ψ-In<sub>2</sub>Au<sub>3</sub>; r²SCAN-L; volume 22 Å^3/atom
Cd<sub>4</sub>S<sub>2</sub>SeTe [No. 156]; PET-MAD-S 1.6 (machine-learned potential); volume 28 Å^3/atom
Zn4As3P5 [P1]; PBEsol; volume 21 Å^3/atom
C2H4O2SSe [Pc], at 4.5 GPa; r²SCAN+D3(BJ); volume 10 Å^3/atom [measured: C2H4O2SSe (Pc) at ambient pressure: volume = 11.87 Å³/atom (173 K, diffraction)]
Os<sub>3</sub>Mo [No. 59]; r²SCAN+SOC; volume 14 Å^3/atom
LiZrPdIn [P4/nmm]; PBEsol; volume 18 Å^3/atom
Al<sub>4</sub>CuPt<sub>2</sub> [No. 139]; r²SCAN+rVV10; volume 15 Å^3/atom
Y<sub>2</sub>O<sub>2</sub>Te [No. 139], (110) in-plane biaxial strain of -1%; PET-OMat-S (machine-learned potential); volume 19 Å^3/atom
C<sub>7</sub>H<sub>3</sub>F<sub>2</sub>N [No. 11], external pressure of 1.5 GPa; r²SCAN+D3(BJ); volume 10 Å^3/atom [measured: C7H3F2N (P21/m) at ambient pressure: volume = 11.80 Å³/atom (172 K, diffraction)]
Sr3Mg2P4 [C2/m], +1% biaxial strain in the (100) plane; vdW-DF2; volume 26 Å^3/atom
NbSn [I4/mmm]; r2SCAN; volume 23 Å^3/atom
IrCo3Al4 [P4/mmm]; r2SCAN; volume 12 Å^3/atom
TiNi<sub>2</sub>O<sub>4</sub> [No. 227]; PBEsol; volume 10 Å^3/atom
NbTa<sub>2</sub>SiC<sub>4</sub> [No. 156]; TM; volume 13 Å^3/atom
Ir<sub>3</sub>Nb<sub>3</sub>Ge<sub>2</sub>Si [No. 189]; PBEsol; volume 15 Å^3/atom
Cu<sub>2</sub>Ru<sub>3</sub>Ba [No. 191]; LDA; volume 16 Å^3/atom